When BaFe2O4 (C2) is calculated with r2SCAN+U, the maximum local magnetic moment is 3.66 Bohr magnetons, the net magnetization is 0.00 T and the energy gain of the FM state over the most stable alternative spin configuration is -319 meV per magnetic atom. Experiment gives BaFe2O4 (gamma, stuffed tridymite, orthorhombic Cmc2_1, Cmc21) an ordered moment of 3.74 μB (for Fe, 300 K, neutron powder diffraction). When MnTe2 (I41/amd) is calculated with r²SCAN, the mass density is 6.08 g/cc, the energy above the lowest-energy combination of other phases is 189 meV atom⁻¹, the atomisation energy per atom is 2.81 eV/atom and the electronic DOS g(E_F) is 0.68 per eV per atom. As measured, MnTe2 (Pa-3) has a density of 6.15 g/cm³ (from lattice constant). When BiLiTe2 (I41/amd) is calculated with r2SCAN+rVV10, the mass density is 6.61 g/cc, the energy above the lowest-energy combination of other phases is 47 meV atom⁻¹ and the atomisation energy per atom is 2.86 eV/atom. When CuBi2KS4 (Cmc21) is calculated with r2SCAN+D3, the heat of formation is -0.66 eV/atom. We ran r2SCAN+rVV10 on alpha-TcCl3 and found that its atomic volume is 25.0 Å³ per atom. Experimentally, TcCl3 (R-3m) has a volume of 24.70 Å³/atom (140 K, diffraction). We ran r²SCAN on Ca4FeCo(CN)4 (C2/m) and found that its computed E_g is 0.00 eV. When B2 MgLa (NM calculation) is calculated with r²SCAN, the atomic volume is 31.5 Å³ per atom. In experiments on MgLa (Pm-3m), the volume is 31.05 Å³/atom (diffraction). When HSi2O3Br (P1) is calculated with PBE with ACBN0's U's, the mean Hubbard parameter U for the p states of the most electronegative anion (ACBN0) is 7.9 eV. When TmTe3 (Cmcm) is calculated with optB86b-vdW, the mass density is 7.82 g/cc, the energy above the lowest-energy combination of other phases is -19 meV atom⁻¹ and the electronic DOS g(E_F) is 0.25 per eV per atom. When PbLi2GeS4 (I-42m) is calculated with r2SCAN+rVV10, the net magnetization is 0.00 μ_B/atom. When Zr3Os3BeSi2 (P-62m) is calculated with r²SCAN, the mass density is 11.03 g/cc, the energy above the lowest-energy combination of other phases is -53 meV atom⁻¹, the atomisation energy per atom is 6.91 eV/atom and the electronic DOS g(E_F) is 0.19 per eV per atom. When LiTaO2 (P63/mmc) is calculated with r²SCAN, the r2SCAN electronic dielectric constant is 7.30. We ran r2SCAN+rVV10 on HgCaI3 (P-31m) and found that its mass density is 5.18 g/cc, its energy above the lowest-energy combination of other phases is 107 meV atom⁻¹ and its atomisation energy per atom is 2.58 eV/atom. When TiLi2N2 (P-4m2) is calculated with HSE06, the computed E_g is 2.48 eV. When Rb2CuRhCl6 (Fm-3m) is calculated with r²SCAN, the reflectance at a wavelength of 58.4 nm from time-dependent density functional theory is 12.8 %, the reflectance at a wavelength of 30.4 nm from time-dependent density functional theory is 0.66 %, the TDDFT absorption depth at 58.4 nm is 7.9 nm and the TDDFT absorption depth at 30.4 nm is 44.3 nm. When VZn3 (Pm-3m) (no spin) is calculated with r²SCAN, the atomic volume is 13.5 Å³ per atom. Experiment gives VZn3 (Pm-3m) a volume of 14.24 Å³/atom (diffraction). We ran r2SCAN+U on MnCaO2 (P21/m) and found that its atomic volume is 12.3 Å³ per atom. When AlZnV4Nb2 (Pmmm) is calculated with r²SCAN, the mass density is 6.49 g/cc, the atomisation energy per atom is 4.65 eV/atom and the electronic DOS g(E_F) is 0.66 per eV per atom. When NiOsF6 (R-3) is calculated with r2SCAN+U, the mass density is 6.13 g/cc. We ran r²SCAN on InPt2Sc (R-3m) and found that its mass density is 12.86 g/cc, its atomisation energy per atom is 5.41 eV/atom and its electronic DOS g(E_F) is 0.49 per eV per atom. We ran r2SCAN+rVV10 on hexagonal BiK3 (P63/mmc) and found that its mass density is 3.07 g/cc, its energy above the lowest-energy combination of other phases is -112 meV atom⁻¹ and its atomisation energy per atom is 1.84 eV/atom. As measured, BiK3 (P63/mmc) has a density of 2.98 g/cm³ (hexagonal, calculated density). We ran r²SCAN on TlScLi (P-6m2) and found that its mass density is 6.88 g/cc, its energy above the lowest-energy combination of other phases is 6 meV atom⁻¹, its atomisation energy per atom is 2.88 eV/atom and its electronic DOS g(E_F) is 0.42 per eV per atom. We ran r²SCAN on Be6Ni21Nb2 (Fm-3m) and found that its atomic volume is 10.3 Å³ per atom. We ran GGA-PBE on Ta2NiO6 (Immm) and found that its mass density is 7.82 g/cc, its energy above the lowest-energy combination of other phases is 100 meV atom⁻¹ and its atomisation energy per atom is 6.71 eV/atom. When Zr2Fe (I4/mcm) is calculated with r²SCAN, the mass density is 6.94 g/cc, the energy above the lowest-energy combination of other phases is 112 meV atom⁻¹, the atomisation energy per atom is 5.34 eV/atom and the electronic DOS g(E_F) is 1.25 per eV per atom. When NbON (Pca21) is calculated with r²SCAN, the mass density is 6.49 g/cc, the energy above the lowest-energy combination of other phases is 48 meV atom⁻¹ and the atomisation energy per atom is 6.63 eV/atom. When BiAuYb (P63mc) is calculated with r²SCAN, the mass density is 12.36 g/cc, the energy above the lowest-energy combination of other phases is -17 meV atom⁻¹, the atomisation energy per atom is 3.32 eV/atom and the electronic DOS g(E_F) is 0.25 per eV per atom. We ran r²SCAN on CuAg3F6 (P21/c) and found that its heat of formation is -1.45 eV/atom. We ran r²SCAN on Pt4Co12C (Im-3m) and found that its heat of formation is 0.00 eV/atom. We ran HSE06 on NbIBr3 (Immm) and found that its computed E_g is 1.71 eV. When Mn2NaN3 (C2/m) is calculated with r²SCAN (remark: the magnetic order is undecided), the maximum local magnetic moment is 2.95 Bohr magnetons, the net magnetization is 0.00 T, the absolute spin polarisation at the Fermi level is 0.0 % and the energy gain of the FM state over the most stable alternative spin configuration is -3 meV per magnetic atom. We ran GGA-PBE on NbTa4B4 (Immm) and found that its atomic volume is 12.2 Å³ per atom.